DFT results

Calculations on Ti2VC3 (P-3m1) with r2SCAN yield an atomic volume of 9.7 Å³/atom.

Calculations on CaBiO(CO3)F (C2/m) with r2SCAN yield an atomic volume of 12.7 Å³/atom. As measured, CaBiO(CO3)F (Pmmn) has a volume of 12.23 Å³/atom (diffraction).

With r2SCAN+rVV10, we obtain for Cs2ThO3 (Cmcm) an atomic volume of 24.7 Å³/atom.

With r2SCAN+rVV10, we obtain for KBa2SbS5 (I4/mcm) an atomic volume of 29.0 Å³/atom.